Simulation summary

## V3AuN (Pm-3m), double counting: fixed, kelvin: 600
PBEsol+DMFT at 600 K with a fixed double counting results
magnetic-ion contribution to the states at the poorer edge of the DMFT gap (0 if there is no gap or a wide band sets it): 0.0 %

## NaPd2AlO6 (C2)
r2SCAN+rVV10 results
volume per atom: 12.4 Å^3/atom

## tetragonal FeAsO$_4$ (P$\bar{4}$2$_1$m)
r2SCAN+U results
formation energy: -1.49 eV per atom
experimental value: FeAsO4 (P21/c): formation enthalpy -899 kJ/mol (298.15 K, calorimetry)

## La9Ni2Sb8 (P31m)
r2SCAN meta-GGA results
formation energy: -1.24 eV per atom

## NaOH (C2/c)
DFT (PBE) results
shear modulus G: 11 GPa
elastic modulus (E): 27 GPa

## tetragonal Be$_2$CuCo$_3$Si$_2$ (P$\bar{4}$m2)
r2SCAN meta-GGA results
shear modulus G: 102 GPa
elastic modulus (E): 263 GPa

## hexagonal Cu$_3$Mn$_3$GeAs$_2$ (P$\bar{6}$2m)
r2SCAN meta-GGA results
formation energy: -0.20 eV per atom

## orthorhombic MgB$_4$O$_7$ (Pmn2$_1$)
r2SCAN meta-GGA results
volume per atom: 8.1 Å^3/atom